TiSeTe (R3m) by DFT (PBEsol) (remark: doubtful: it includes the strain energy of another functional's geometry) => E$_{form}$ -0.81 eV atom⁻¹
ZnCl$_{2}$, 2D sheet, both in-plane lattice constants changed by +2% by DFT (PBE) => lowest Γ-point phonon frequency excluding acoustic modes (imaginary reported as negative) 108.0 cm⁻¹
ordered Mg$_{0.25}$Hg$_{0.75}$O (P3m1, trigonal) by DFT (PBEsol) => calculated bandgap 0.00 eV
Li3PO4 (Pnma), -1% biaxial strain in the (001) plane by DFT (PBEsol) => strain energy 1.286 meV per atom, mean in-plane stress (negative in compression) -1.675 GPa
SiC (P6$_{3}$mc, hexagonal), -1% equibiaxial strain in (0001) by DFT (PBEsol) => lattice parameter along the a axis 3.050 angstrom, cell parameter along the c axis 40.40 angstrom, density 3.274 g/cm^3, mean nearest-neighbor separation 1.872 angstrom, shortest Si–X distance (X in the first shell) 1.871 angstrom, first-shell Si bond distance (max.) 1.892 angstrom [measured: unstrained SiC (alpha, wurtzite, P63mc): density 3.21 g/cm³ (300 K)]
CrLaGe$_{3}$ (P6$_{3}$/mmc, hexagonal), -3% equibiaxial strain in (0001), other strain components zero by PW91 => density of states N(E) averaged over approximately E$_{F}$ ± 0.2 eV 0.335 states/eV per atom, spin polarization near E$_{F}$ -56.86 %, highest spin moment of any atom 1.608 μ_B [measured: unstrained CrLaGe3 (hexagonal perovskite, P63/mmc): ordered moment 1.4 μB (for Cr, 5 K, neutron powder diffraction)]
NiCo$_{3}$GeSi$_{3}$ (Pm, monoclinic) by DFT (PBE) (remark: doubtful: it includes the strain energy of another functional's geometry) => E$_{form}$ -0.43 eV atom⁻¹
ZrHf$_{2}$S$_{2}$Se$_{4}$, 2D sheet, both in-plane lattice constants changed by +2% by HSE06@PBE => electron affinity χ 4.59 eV
ordered WSe$_{1.5}$S$_{0.5}$ (Cm, monoclinic), -1.5% equibiaxial strain in (100) by GW (G₀W₀@PBE) => calculated E$_{g}$^dir 1.598 eV
Ag2S (Cmcm) by DFT (PBE) => calculated E$_{g}$^dir 1.231 eV [measured: Ag2S (α, acanthite, P21/c): band gap 0.9 eV (300 K, direct)]
PbHg4S5 (Imm2) by DFT (PBE) => cell volume per atom 28.6 A^3/atom
La2FeAlO6 (R-3) by HSE06 hybrid DFT => magnetization M 0.10 μB per atom
NbFeSr$_{2}$O$_{6}$ (P4/mmm, tetragonal) by DFT (PBEsol) => density of states N(E) averaged over approximately E$_{F}$ ± 0.2 eV 0.268 states/eV per atom, spin polarization near E$_{F}$ -35.59 %, highest spin moment of any atom 2.998 μ_B
V$_{2}$Hf$_{3}$CN$_{4}$ (R$\bar{3}$m, rhombohedral) by DFT-LDA => E$_{form}$ -1.66 eV atom⁻¹
ordered Ge$_{0.75}$Sn$_{0.25}$ (P$\bar{4}$m2, tetragonal), +2.4% [110] uniaxial strain by DFT (PBE) => cell volume per atom 27.2 A^3/atom
Co$_{2}$Fe$_{3}$Ti (Cmmm, orthorhombic), -3% equibiaxial strain in (010) by DFT (PBE) (remark: doubtful) => cell volume per atom 11.5 A^3/atom
ordered YTa$_{0.5}$Nb$_{0.5}$O$_{4}$ (C2, monoclinic), -1% equibiaxial strain in (001) by DFT (PBE) => reciprocal of the direction-averaged inverse hole effective mass 1.861 m₀
B2 PtSc by DFT (PBEsol) => cell volume per atom 17.4 A^3/atom [measured: volume 17.45 Å³/atom (diffraction)]
W3MoSe8 (Pmm2), at 1.5 GPa by DFT (PBEsol) => calculated E$_{g}$^dir 0.943 eV
CoMn (R-3m), +3.6% shear strain between [11-20] and [0001] by DFT (PBEsol) (remark: doubtful) => magnetization M 0.00 μB per atom
antiperovskite Co$_{3}$MgC (Pm$\bar{3}$m, cubic) by DFT (PBE) => magnetization M 0.21 μB per atom
CdZn$_{2}$Mg$_{3}$S$_{3}$Se$_{3}$ (P31m, trigonal) by GLLB-SC => reciprocal of the direction-averaged inverse hole effective mass 0.414 m₀
CoMn$_{7}$ (Pmmm, orthorhombic) by PET-OMat-S (machine-learned potential) => cell volume per atom 11.1 A^3/atom
ordered Rb$_{0.5}$K$_{0.5}$MgF$_{3}$ (P4/mmm, tetragonal) by SevenNet-l3i5 (machine-learned potential) => shear modulus (VRH average) 41.42 GPa, VRH Young's modulus 102.4 GPa, elastic stiffness coefficient c$_{11}$ 115.7 GPa, elastic stiffness coefficient c$_{12}$ 39.66 GPa, elastic stiffness coefficient c$_{13}$ 39.02 GPa, elastic stiffness coefficient c$_{33}$ 115.6 GPa